Calculated properties

F6 K2 Na1 Rh1 (No. 225) by PBEsol -> cell volume per atom 14.6 A^3/atom [measured: volume = 14.62 Å³/atom (diffraction)]
alpha-iron disilicide by PET-MAD-S 1.6 (machine-learned potential) -> cell volume per atom 12.1 A^3/atom [measured: volume = 12.47 Å³/atom (diffraction)]
Mo$_{2}$Cr (P-3m1) by SOGGA -> cell volume per atom 14.0 A^3/atom
Mg$_{3}$S$_{2}$Se (Immm) by r2SCAN -> cell volume per atom 18.6 A^3/atom
In$_{3}$Ga$_{2}$ScN$_{6}$ (Pmm2) by PBEsol -> cell volume per atom 13.8 A^3/atom
FePd$_{3}$Ni$_{4}$ (I4/mmm) by r2SCAN -> cell volume per atom 12.5 A^3/atom
RePt$_{3}$Fe$_{4}$ (Fmm2) by PET-OMat-S (machine-learned potential) (remark: not the ground state) -> cell volume per atom 12.7 A^3/atom
Fe10GaSn5 (Immm) by SevenNet-l3i5 (machine-learned potential) (remark: doubtful: it relaxed to a cell whose proportions differ from the given one's by over 8%) -> cell volume per atom 14.7 A^3/atom
WTa$_{2}$Nb$_{4}$ (C2/m) by r2SCAN -> cell volume per atom 17.7 A^3/atom
scandium aluminate (P2$_{1}$/m) by PBEsol -> cell volume per atom 11.8 A^3/atom [measured: ScAlO3 (Pnma): volume = 9.30 Å³/atom (293 K, diffraction)]
La$_{2}$Fe$_{2}$CoPtB$_{4}$ (C222) by LDA -> cell volume per atom 13.4 A^3/atom
InGaPSb (P3m1) by PBEsol -> cell volume per atom 27.0 A^3/atom
ScRhPt2 (C2/m) by MACE-MPA-0 (machine-learned potential) -> cell volume per atom 15.9 A^3/atom
Zr$_{3}$TaN (Pm-3m) by SevenNet-l3i5 (machine-learned potential) -> cell volume per atom 18.9 A^3/atom
Cs$_{2}$CaZn$_{2}$Se$_{3}$S (Cm) by r2SCAN -> cell volume per atom 29.1 A^3/atom
Cd$_{4}$ZnHgS$_{4}$Se$_{2}$ (Cm) by MACE-MPA-0 (machine-learned potential) -> cell volume per atom 26.5 A^3/atom
InNiF$_{6}$ (R-3) by MACE-MPA-0 (machine-learned potential) -> cell volume per atom 14.2 A^3/atom
InGa3AlP3As2 (C222) by HSE06 -> cell volume per atom 22.3 A^3/atom
Ir$_{5}$Ni (Pm) by PET-OMat-S (machine-learned potential) -> cell volume per atom 14.1 A^3/atom
RuCu$_{5}$ (C2/m) by PET-OMAD-S (machine-learned potential) -> cell volume per atom 11.8 A^3/atom
Sc$_{3}$Zr (P-6m2) by PBEsol -> cell volume per atom 23.3 A^3/atom
Ag$_{3}$Pd$_{3}$InSb (Imm2) by r2SCAN -> cell volume per atom 17.5 A^3/atom
VMoGe$_{4}$ (Cmme) by PBEsol -> cell volume per atom 14.6 A^3/atom
Ca$_{2}$ZnO$_{3}$ (Immm) by r²SCAN+D3(BJ)-ATM -> cell volume per atom 12.2 A^3/atom